First-principles data

With PBEsol, we obtain for CuPt-ordered In0.5Ga0.5Sb (biaxial ε∥ = +2%, (0001) plane) a calculated E_gap of 0.00 eV. As measured, unstrained In0.5Ga0.5Sb (alloy, F-43m) has a band gap of 0.43 eV.
Calculations on AlPO4 in I-4 with AM05 yield a calculated E_gap of 5.88 eV. In experiments on AlPO4 (phase not stated), the optical gap is 8.1 eV.
With B3LYP, we obtain for Ba2ScNbO6 in P4/mmm a calculated E_gap of 2.13 eV.
Calculations on HfTe2 (hafnium(IV) telluride) in P-3m1, no. 164 with HSEsol yield a calculated E_gap of 0.00 eV.
With PBE, we obtain for NbTaSc2N4 in P3m1, no. 156 (biaxial ε∥ = -1.2%, (11-20) plane) a calculated E_gap of 0.00 eV.
With HSE06, we obtain for Li5AlN2Te in P4/mmm a calculated E_gap of 1.32 eV.
With HSE06@PBE, we obtain for Sr2CaMoO6 in Fm-3m a calculated E_gap of 3.93 eV. In the lab, Sr2CaMoO6 (P21/c) shows a band gap of 2.7 eV (powder, diffuse reflectance).
With PBE, we obtain for Ga4Zn3Mg3N8 in C2, no. 5 (constrained to the Mg3Zn3Al4N8 lattice) a calculated E_gap of 1.35 eV.
Calculations on CaMg2AsBi in P3m1 with PW91 yield a calculated E_gap of 0.61 eV.
Calculations on In4P2AsSb in R3m, no. 160 with LAK yield a calculated E_gap of 0.00 eV.
With HSE06@PBE, we obtain for W2S3Se in P3m1 a calculated E_gap of 1.27 eV.
Calculations on Co2RuSi6 in P-3m1, no. 164 (biaxial ε∥ = -1%, (11-20) plane) with PBEsol yield a calculated E_gap of 0.00 eV.